Simulation summary

r²SCAN predicts that a neutral vacant Ga site (VGa) (site 4 of 4) in Ga<sub>2</sub>AlAsSb<sub>2</sub> [Pm, No. 6] (24-atom supercell) has a mean outward relaxation of the nearest neighbours around the defect of -0.198 Å and a maximum host-atom displacement of 0.281 Å.
HSE gives Rh2Pd13 [P-1] a near-Fermi-level density of states (DOS, window half-width ≈ 0.4 eV) of 0.627 states/eV per atom and a spin polarisation near the Fermi level of -71.05 %.
GGA-PBEsol gives a Bi-for-S substitution (BiS) (site 8 of 8) in MgZn<sub>3</sub>S<sub>4</sub> [P3m1, No. 156] (with 4.17% bismuth) (remark: doubtful: the moment doesn't fit the electron count, so bands are partly filled on this k-mesh) a calculated largest gap near E<sub>F</sub> of 0.972 eV and a calculated occupied-unoccupied gap of 0.000 eV. In experiments on Zn0.75Mg0.25S (alloy, P63mc), the band gap is 3.95 eV (film, 300 K, optical transmission).
GGA-PBEsol gives Ti<sub>4</sub>Sb<sub>4</sub>TeSe<sub>3</sub> [C2, No. 5] an average volume per atom of 20.9 Å^3/atom.